First-principles data

orthorhombic Ag₂NiGe₂O₆ [Fdd2, No. 43] | PBE+U | total magnetic moment per atom 0.18 μ_B/atom
InS, isolated sheet, +3.2% in-plane uniaxial strain perpendicular to the shortest lattice vector, other dimensions fixed | PBEsol | electron effective mass m* 0.22 m_0
MgTe [Fm-3m] | HSE06 | computed Eg^dir 3.051 eV [experiment: MgTe (F-43m): band gap 3.67 eV (2 K)]
orthorhombic CdZn₄STe₄ [Imm2, No. 44] | PBE | formation energy -0.51 eV/atom
WSeTe, isolated sheet, in-plane εxx = εyy = +2.4% | PBE (remark: without LO-TO splitting) | ω_max(Γ) 266 cm-1
trigonal GaAlN₂ [P3m1, No. 156], (0001) in-plane biaxial strain of -2.4% | PET-OMat-S (machine-learned potential) | ΔE vs. the undeformed cell 18.29 meV atom⁻¹ | mean in-plane normal stress in the tension-positive convention -11.33 GPa
orthorhombic Mo₂Fe [Fmmm, No. 69], uniaxial strain ε = +3% along [001] | r²SCAN | N(E) within ~0.2 eV of EF 0.626 states/eV per atom | avg. Fermi velocity vF 5.655 10⁵ m/s | electron spin polarization in an energy window around EF 18.33 % | largest local spin magnetic moment μ_spin 2.686 μ_B
ZrSnS₄, isolated sheet, +2% in-plane uniaxial strain perpendicular to the shortest lattice vector, other dimensions fixed | PBE | ionisation energy 6.59 eV
W7Ta [C2/m] | RPBE | cell volume per atom 16.4 A^3/atom
cubic La₂C₃ [I-43d, No. 220] | PBE | lattice parameter a 8.817 angstrom | mass density 6.082 g/cm^3 | average nearest-neighbour interatomic distance 1.880 angstrom | shortest C–neighbor distance in the first coordination shell 1.330 angstrom | d_max from C to its first coordination shell 1.330 angstrom [experiment: a = 8.82 Å (Pu2C3 type), density 6.078 g/cm³ (X-ray)]
tetragonal Al₃GaTe₄ [I422, No. 97], pressurized to 3 GPa | HSE06 | computed energy band gap 0.00 eV
AlB2-type CaSi2 [P6/mmm] | PBE+D3(BJ) | formation energy -0.37 eV/atom [experiment: CaSi2 (6-layer polytype, R-3m): formation enthalpy -113.4 kJ/mol (powder, 298 K, Knudsen effusion mass spectrometry and microbalance)]
triclinic Sn₃Ge₃Si₆N₁₆ [P1, No. 1], (010) in-plane biaxial strain of -0.75% | HSE06@PBE | computed energy band gap 4.10 eV
rhombohedral Mo₆SbTe₈ [R-3, No. 148] | PBE | computed energy band gap 0.00 eV
Ge3Si [R-3m], +1% biaxial strain in the (0001) plane | Tersoff (force field) | ΔE vs. the undeformed cell 2.588 meV atom⁻¹ | mean in-plane normal stress in the tension-positive convention 1.862 GPa
spinel CoRh₂O₄ | PBE+U | lattice parameter a 8.596 angstrom [experiment: a = 8.495 Å (spinel)]